First-principles data

Compound  Space group  experiment  Theory  Computed energy band gap [eV]
PtTi2Te6  P-31m  -  HSE06  0.0
Zn(IO$_{3}$)$_{2}$·2H$_{2}$O  P-1  -  HSE06  4.8
Ru-1212 (Ru-1212)  P4/mmm  -  HSE06  1.2
Ba4AsBr3  Cmmm  -  HSE06  0.0
RuFeTa$_{6}$  I4/mmm  -  r²SCAN  0.0
K2NaO(NO2)  I4cm  -  HSE06  1.9
InPtPdSc  F-43m  -  r²SCAN  0.0
Zn$_{3}$CeRb$_{2}$F$_{12}$  R-3m  -  r²SCAN  0.5
Nb$_{5}$LaK$_{4}$O$_{15}$  C2/m  -  r²SCAN  0.0
AuPdMg  Cmcm  -  r²SCAN  0.0
CuNa$_{2}$CsO$_{2}$  Pnnm  -  HSE06  3.3
Y$_{10}$Ge$_{3}$Se$_{7}$  C2/m  -  HSE06  0.0
Cr$_{3}$YSr$_{2}$O$_{8}$  P4/mmm  -  HSE06  0.0
SrSn(PO4)2  C2/m  SrSn(PO4)2 (phase not stated): optical gap = 3.76 eV (UV absorption edge, UV-Vis absorption)  HSE06  5.8
VUSe$_{3}$  Pnma  -  r²SCAN  0.2
Cu$_{3}$AsSe$_{2}$S$_{2}$  Fmm2  -  HSE06  0.1
ZnIn2Se4  P3m1  ZnIn2Se4 (I-4): band gap = 1.82 eV  HSE06  0.7
C$_{5}$H$_{9}$N$_{2}$O$_{4}$P  P2$_{1}$  -  HSE06  4.1
FeAsSe  P2/m  FeAsSe (arsenopyrite type, P21/c): band gap = 0.6 eV (ceramic, thermal gap, from resistivity at 600-900 K, resistivity vs temperature)  HSE06  0.0
In$_{3}$Zn$_{3}$Zr$_{2}$  Pmmm  -  r²SCAN  0.0
Np$_{2}$RbCl$_{7}$  Cmmm  -  HSE06  3.5
arsenic nitride  C2/m  -  HSE06  2.3
Pd$_{2}$Ni$_{2}$GeSi  P4mm  -  r²SCAN  0.0
Bi$_{2}$LaRb$_{3}$S$_{6}$  C2/m  -  HSE06  2.9
Na$_{2}$RbSbO$_{4}$  I-42m  -  HSE06  4.5
Ga$_{3}$CuAs$_{2}$Te$_{2}$  P-4m2  -  HSE06  0.9
Ca3Mo2Si4O14  C2/c  -  HSE06  3.2
RuRhP  Pnma  -  HSE06  0.0
CuAg$_{2}$F$_{4}$  C2/m  -  HSE06  2.5
ordered Mg$_{4}$In$_{0.5}$Ga$_{2.5}$  I-4  -  r²SCAN  0.0
KTlPtF6  P-31c  -  r²SCAN  2.8
C8H9NO5S  P-1  -  r2SCAN+rVV10  2.8